{"compound": "WO2 (tungsten(IV) oxide)", "space_group": "P6_3/mmc, no. 194", "experimental value": "WO2 (P21/c): volume 11.09 Å³/atom (diffraction)", "method": "rev-vdW-DF2", "average volume per atom [Å3/atom]": 11.6}